DFT results

crystal	symmetry	case	method	remark	volume per atom [Å^3/atom]	measured
calcium fluoride (CaF2)	Fm-3m	-	r²SCAN+D3(BJ)-ATM	-	13.3	volume = 13.50 Å³/atom (100 K, diffraction)
Si4Ta3Te4Zr	I4mm	-	SCAN+rVV10	-	21.3	-
Ca-La-Pd-Ag compound CaLaPdAg	F-43m	-	revTPSS	-	24.1	-
Pb4SeTe3	P4/mmm	+3% equibiaxial strain in (110)	GGA-PBEsol	-	34.1	-
Bi2S2Te	C2/m	-1.5% uniaxial strain parallel to [100]	r²SCAN+D3(BJ)	-	28.7	-
AlBIn2P4	Amm2	-	HSE06	-	20.4	-
Sc6SiSn2Te3	C2/m	-	GGA-PBEsol	doubtful: it relaxed to a cell whose proportions differ from the given one's by over 8%	23.8	-
Na2PbGeTeSe3	Cm	-	r²SCAN	-	27.1	-
sodium cesium niobium oxide (Na2CsNbO4)	I-42m	-	HSE06	-	18.2	-
gallium bismuth arsenide (Ga2BiAs)	R3m	-	r²SCAN	-	27.3	-
Al2SeTe4	I4/m	-	GGA-PBEsol	-	29.1	-
calcium zirconium lead oxide (CaZrPbO5)	P-1	+2.4% uniaxial strain parallel to [100]	PET-OMAD-S (machine-learned potential)	-	14.2	-
W	Pm-3n	+2.4% equibiaxial strain in (110)	r²SCAN	-	16.6	unstrained W (Pm-3n): volume = 16.42 Å³/atom (diffraction)
Au-Ag-Zn compound Au2AgZn	P4/mmm	-	r²SCAN	-	16.5	-
Cr3Si	Fm-3m	-	GGA-PBEsol	-	11.2	Cr3Si (Pm-3n): volume = 11.81 Å³/atom (diffraction)
rhombohedral graphite (C)	R-3m	-1% uniaxial strain parallel to [11-20]	GFN1-xTB (tight binding)	-	8.5	unstrained C (R-3m): volume = 8.74 Å³/atom (diffraction)
Rh-Cu compound RhCu4	I4/m	-	AM05	-	11.8	-
potassium silver rhodium fluoride (K2AgRhF6)	Fm-3m	-	r²SCAN	-	15.9	-
AlAsGaSb	R3m	-	PET-OMat-S (machine-learned potential)	-	26.9	-
CGaV2 MAX phase	-	-	r²SCAN	-	11.8	-
stannite CdCu2GeSe4	I-42m	-	r²SCAN	-	23.1	-
FeB2	Pnma	at 5 GPa	GGA-PBEsol	-	6.9	FeB2 (P6/mmm) at ambient pressure: volume = 8.12 Å³/atom (diffraction)
lead oxide (Pb2O3)	P21/c	at 12 GPa	r²SCAN	-	14.1	Pb2O3 (P21/c) at ambient pressure: volume = 15.28 Å³/atom (diffraction)
Ni-Pt-Cu-Ga compound Ni5PtCu4Ga2	C2/m	-	MACE-MPA-0 (machine-learned potential)	-	12.2	-